| Compound | Symmetry | Case | Method | Remark | Result | experiment |
|---|---|---|---|---|---|---|
| tetragonal intermetallic FePt | P4/mmm | at the lattice parameters of TaPt | hybrid DFT (HSE06) | - | magnetic moment 1.85 μB per atom | unstrained FePt (P4/mmm): net moment 1.7 μB/atom |
| orthorhombic silver scandium fluoride (Ag2ScF5) | Immm | - | DFT (r2SCAN) | - | volume 14.4 Å³ per atom | - |
| tetragonal intermetallic Mo3Au2 | I4/mmm | - | DFT (PBEsol) | - | lowest optical phonon at the zone centre (negative if imaginary) 110.8 cm⁻¹ | - |
| D022-GaMn3 | - | uniaxial [001] strain of -1% | PET-OMat-S (machine-learned potential) | without LO-TO splitting | highest zone-center phonon 277 cm⁻¹ | - |
| LiCd2GaTe4 | I-42m | at 6 GPa | DFT (PBEsol) | doubtful: two programs disagree under PBEsol | birefringence (extraordinary less ordinary index) 0.037 | - |
| trigonal sodium magnesium silver fluoride (NaMgAgF6) | P312 | - | SevenNet-l3i5 (machine-learned potential) | - | shear modulus (Hill average) 15.99 GPa; Young's modulus (Hill average) 41.42 GPa; elastic constant C11 78.04 GPa; elastic constant C12 40.62 GPa; elastic constant C13 21.82 GPa; elastic constant C33 29.48 GPa | - |
| C40 CrSi2 | - | - | DFT (r2SCAN) | - | formation energy -0.25 eV per atom | formation enthalpy -77.4 kJ/mol (298.15 K) |
| tetragonal hafnium aluminum carbide (HfAlC2) | P4/mmm | - | DFT (r2SCAN) | without LO-TO splitting | highest zone-center phonon 669 cm⁻¹ | - |
| rhombohedral Hf2CAs | R3m | - | hybrid DFT (HSE06) | - | density of states within about 0.2 eV of the Fermi level 0.394 states/eV per atom; mean Fermi velocity 5.320 10⁵ m/s | - |
| orthorhombic barium strontium magnesium sulfide (Ba2SrMgS4) | Cmmm | - | PET-OMat-S (machine-learned potential) | - | bulk modulus 38 GPa | - |
| tetragonal ordered Al0.5In0.5O | I4mm | uniaxial [110] strain of -1% | DFT-LDA | - | theoretical band gap 2.33 eV | - |
| tetragonal Cd3Se2Te | I-4m2 | - | vdW-DF-C09 | - | hole mass (harmonic mean over directions) 0.138 m_e | - |
| tetragonal Rb2CsTeF | P4/mmm | - | DFT (r2SCAN) | - | lowest optical phonon at the zone centre (negative if imaginary) 39.42 cm⁻¹ | - |
| rhombohedral calcium gallium titanium oxide (CaGa2TiO6) | R3 | - | DFT (PBEsol) | - | shear modulus (Hill average) 65.74 GPa; Young's modulus (Hill average) 175.2 GPa; elastic constant C11 305.5 GPa; elastic constant C12 165.9 GPa; elastic constant C13 100.4 GPa | - |
| rhombohedral lithium silicide (Li2Si) | R-3m | - | HISS | - | theoretical band gap 0.00 eV | - |
| cubic intermetallic Fe3Al | Fm-3m | - | AM05 | - | magnetic moment 1.46 μB per atom | saturation moment per atom 1.3 μB |
| cubic CrBa2SbO6 | Fm-3m | (111)-plane biaxial strain: +1.5% | N12 | - | magnetic moment 0.30 μB per atom | - |
| monoclinic Ca4PCl5 | C2/m | uniaxial [100] strain of +1% | DFT (PBEsol) | - | theoretical band gap 1.80 eV | - |
| tetragonal intermetallic MgScCu | I4mm | - | optPBE-vdW | - | density of states within about 0.2 eV of the Fermi level 0.795 states/eV per atom; mean Fermi velocity 4.364 10⁵ m/s; shear modulus (Hill average) 34.06 GPa; Young's modulus (Hill average) 85.65 GPa; elastic constant C11 95.92 GPa; elastic constant C12 35.54 GPa | - |
| rhombohedral In7NSb6 | R3m | - | hybrid DFT (HSE06) | - | theoretical band gap 0.00 eV | - |
| In3Ga2P4Sb | R3m | - | DFT-LDA | - | formation energy -0.17 eV per atom | - |
| orthorhombic zirconium tungsten silicide (Zr2WSi6) | C222 | - | DFT (r2SCAN) | - | formation energy -0.41 eV per atom | - |
| tetragonal intermetallic CaYSn2 | P4/mmm | - | MACE-MPA-0 (machine-learned potential) | - | shear modulus (Hill average) 17.22 GPa; Young's modulus (Hill average) 45.95 GPa; elastic constant C11 54.27 GPa; elastic constant C12 42.20 GPa; elastic constant C13 31.72 GPa; elastic constant C33 103.5 GPa | - |
| rhombohedral gallium carbide (Ga4C3) | R-3m | (0001)-plane biaxial strain: -1.6% | GW (G0W0@r2SCAN) | - | theoretical smallest direct gap 2.155 eV | - |
| tetragonal lithium calcium nitride (LiCaN) | P42/mmc | - | DFT (r2SCAN) | - | density 2.189 g/cm³; mean distance to the nearest neighbour 2.094 Å; lattice constant a 3.796 Å; lattice constant c 6.424 Å; mean distance from the Ca site to its 4 nearest neighbours 2.487 Å | - |
| tetragonal chromium vanadium scandium nitride (CrV2ScN) | P4/mmm | - | DFT (r2SCAN) | doubtful: the cells may be in different spin or electronic states, so their differences needn't come from the stated change | volume 12.7 Å³ per atom | - |
| triclinic NBrCl | P-1 | (100)-plane biaxial strain: +1.6% | HSE06+D3 | - | theoretical smallest direct gap 3.263 eV | - |
| orthorhombic hafnium zirconium titanium silicide (Hf2ZrTiSi2) | Fmm2 | - | DFT (r2SCAN) | - | volume 18.0 Å³ per atom | - |
| Ag3Cu | I4/mmm | - | optB88-vdW | - | volume 16.3 Å³ per atom | - |
| monoclinic gallium germanide (GaGe) | Cm | - | DFT (r2SCAN) | - | density of states within about 0.2 eV of the Fermi level 0.221 states/eV per atom; mean Fermi velocity 10.18 10⁵ m/s | - |
| trigonal lithium indium sulfide (LiInS2) | P3m1 | - | SOGGA | - | lowest optical phonon at the zone centre (negative if imaginary) 111.4 cm⁻¹; mean electronic relative permittivity 5.950; long-wavelength refractive index (mean over directions) 2.439; birefringence (extraordinary less ordinary index) -0.355 | LiInS2 (Pna21): refractive index 2.0666 (single crystal, at 10000 nm, middle principal value, as-grown) |
| hexagonal intermetallic LaCu2Al3 | P6/mmm | - | rMS-RPBEl | - | formation energy -0.47 eV per atom | - |